Formula; Space group; System; Theory; Remark; Result; lab value
C4Ge3Si7; R3m; -; TPSS; doubtful: it includes the strain energy of another functional's geometry; ΔEf 0.24 eV per atom; -
(11-20) CuNi surface; P-6m2; 7.4 Å film; DFT (PBE); -; largest atomic spin magnetic moment 0.521 μ_B; -
CCaO2Sc2; I4/mmm; neutral missing C atom (VC), 30-atom cell, from the pure elements; DFT (PBE); -; formation enthalpy 1.39 eV; -
CdSnI3Br; Cm; sheet, 1 layer; DFT-LDA; doubtful; ionization potential (IP) 6.10 eV; -
S5Se3Sn4; -; two-dimensional (2D) nanosheet; HSE06 hybrid DFT; -; calculated energy band gap 1.62 eV; -
Al4PAs2Sb; R3m; (11-20) surface, 8.2 Å film; AM05; -; ionization potential (IP) 4.98 eV; -
Al2InN3; Cm; N-site S (SN) (site 2 of 6), 1 in 18; r2SCAN meta-GGA; -; "a-axis length 12.17 angstrom; lattice parameter b 3.253 angstrom; unit-cell edge length c 7.864 angstrom; mean distance between the dopant and its 4 nearest neighbours 2.296 angstrom; ΔV_atom/V_atom 3.751 %"; -
Cd2HgS2Te; P3m1; -; DFT (PBEsol); -; ΔEf -0.42 eV per atom; -
copper; Fm-3m; neutral Cu vacancy (VCu), 27-atom cell; DFT (PBEsol); -; D(E) averaged from about 0.4 eV below to about 0.4 eV above EF 0.306 states/eV per atom; -
O8Si3Sn; P2/m; -; DFT (PBE); -; calculated energy band gap 2.76 eV; -
(110) Al2RhRu surface; P4/mmm; 8.4 Å film; BLYP; doubtful: it includes the strain energy of another functional's geometry; surface formation energy 1.48 J/m²; -
(110) B2 nickel monoaluminide surface; Pm-3m; 10.0 Å film; EAM (force field); -; surface formation energy 1.89 J/m²; -
AlInNSb; P3m1; -; PET-OMAD-S (machine-learned potential); -; "isotropic shear modulus μ (Hill approximation) 15.71 GPa; E_Hill 43.73 GPa; C11 86.64 GPa; C12 65.64 GPa; C13 41.70 GPa; C33 139.6 GPa"; -
cubic Laves phase W2Zr; -; neutral missing Zr atom (VZr), 24-atom cell; r2SCAN meta-GGA; -; D(E) averaged from about 0.4 eV below to about 0.4 eV above EF 0.721 states/eV per atom; -
C2InZr; P2/m; -; rev-vdW-DF2; -; D(E) averaged from about 0.4 eV below to about 0.4 eV above EF 0.463 states/eV per atom; -
(110) LaOS surface; Cmce; 10.7 Å film; HSE06@PBE; -; EA 1.34 eV; -
CsKTe3; Cmc21; (110) surface, 13.9 Å film; PBE+D3; -; EA 3.64 eV; -
Zn5S2Se2Te; Imm2; (100) surface, 8.0 Å film; DFT (PBEsol); -; "average nearest-neighbor distance 2.351 angstrom; film thickness (nucleus to nucleus) 6.984 angstrom; minimum nearest-neighbour distance 2.268 angstrom"; -
In2SSe; R3m; two-dimensional (2D) nanosheet, 4 layers; r2SCAN+D4; doubtful; ionization potential (IP) 5.78 eV; -
Cu2Ru4Ta3Ti3; P-3m1; -; r2SCAN meta-GGA; -; D(E) averaged from about 0.4 eV below to about 0.4 eV above EF 0.509 states/eV per atom; -
Ga3Mg; P6_3/mmc; Mg-site Pb (PbMg), 1 in 6; r2SCAN meta-GGA; -; "a-axis length 5.883 angstrom; unit-cell edge length c 5.031 angstrom"; -
(111) fcc gold surface; -; 21.2 Å film; r2SCAN+D3(BJ); doubtful: it includes the strain energy of another functional's geometry; surface formation energy 1.26 J/m²; Au (Fm-3m): mean surface energy 1.39 J/m² (polycrystal)
rock-salt CaTe; Fm-3m; neutral Ca interstitial, 32-atom cell, Te-rich; DFT (PBE); -; formation enthalpy 6.47 eV; -
titanium aluminide; P-6m2; -; DFT-LDA; doubtful: it includes the strain energy of another functional's geometry; ΔEf -0.24 eV per atom; TiAl (P4/mmm): formation enthalpy -72.4 kJ/mol (from fcc Al and alpha-Ti)
BiSbSe3; Cm; two-dimensional (2D) nanosheet, 2 layers; r2SCAN+rVV10; doubtful; ionization potential (IP) 5.75 eV; -
AsCd; Pbca; -; DFT (PBE); -; calculated direct band gap 0.505 eV; -
GeSb2Se4; R3m; sheet, 1 layer; r2SCAN meta-GGA; doubtful; EA 5.52 eV; -
As2Ge2O; Cmc2_1; -; mBJ; -; electron effective mass 0.33 m_e; -
COTi2; R-3m; -; DFT (PBEsol); -; "a-axis length 3.006 angstrom; unit-cell edge length c 15.01 angstrom; density ρ 5.247 g cm⁻³; average nearest-neighbor distance 2.111 angstrom; minimum nearest-neighbour distance 2.080 angstrom"; -
PtPdSi2; Pmc21; -; DFT (PBE); -; "a-axis length 3.552 angstrom; lattice parameter b 6.080 angstrom; unit-cell edge length c 5.637 angstrom"; -
(001) MnP-type platinum silicide surface; -; 6.0 Å film; DFT (PBE); -; electron work function 4.70 eV; PtSi (Pnma): work function 5.4 eV (300 K)
CuS2Sc; P3m1; -; mBJ; -; "calculated largest gap near EF 1.304 eV; calculated E_LUMO − E_HOMO 1.304 eV"; band gap 2.05 eV (powder, diffuse reflection spectroscopy)